First-principles data

Crystal  Space group  Case  experiment  Theory  Remark  Result
C$_4$Br$_2$F$_6$Te  C2/c, #15  external pressure of 4.5 GPa  -  rVV10  -  electron band mass 2.92 mₑ
BiZnV  I4/mmm, #139  -  -  LDA  doubtful: the average over energy may be far from the value at the Fermi level itself, and can even change the other way  DOS within ~0.2 eV of E$_F$ 0.737 states/eV per atom
PtTaHf$_2$S$_8$  P3m1, #156  -  -  rVV10  -  theoretical band-gap energy 0.0 eV
MoSnSe$_3$Te  Pm, #6  -  -  LDA  -  enthalpy of formation -0.2 eV/atom
Al$_2$WZr$_2$  P4/mbm, #127  constrained to the Zr$_2$WSi$_2$ lattice  -  HSE12s  -  DOS within ~0.2 eV of E$_F$ 0.519 states/eV per atom
AgRu$_5$MoW  Amm2, #38  (001)-plane biaxial strain: +2.4%  -  PBEsol  -  atomic volume 15 Å³ per atom
PbCdSTe  R3m  -  -  N12-SX  -  theoretical E$_g$ (direct) 1.136 eV
Ag$_2$GeS$_3$  Cmc2$_1$, #36  -  volume 22.06 Å³/atom (diffraction)  SOGGA  -  atomic volume 21 Å³ per atom
PdV2AsTe  P21/m  -  -  SevenNet-0 (machine-learned potential)  without LO-TO splitting  top zone-centre optical mode 311 cm-1
AuRhNb  I4mm, #107  -  -  WC  doubtful: it includes the strain energy of another functional's geometry  enthalpy of formation -0.3 eV/atom
GaFeTi  I4mm, #107  -  -  r2SCAN  doubtful  atomic volume 14 Å³ per atom
TiZrSrBaO$_6$  F-43m, #216  ε_[001] = +3%, uniaxial  -  rev-vdW-DF2  -  atomic volume 14 Å³ per atom
SnSr$_3$Te$_4$  Pmm2, #25  ε_[001] = +1%, uniaxial  -  PBEsol  -  ΔE vs. the undeformed cell 0.387 meV per atom; uniaxial stress (+ tensile, − compressive) 0.407 GPa
Ti2TaNbCu2Al10  I4/mmm  -  -  MACE-MPA-0 (machine-learned potential)  without LO-TO splitting  top zone-centre optical mode 360 cm-1
InAgCu$_7$  Imm2, #44  -  -  PBEsol  -  theoretical band-gap energy 0.0 eV
Ga$_3$InBAs$_5$  R3m, #160  -  -  vdW-DF-cx  -  theoretical band-gap energy 0.0 eV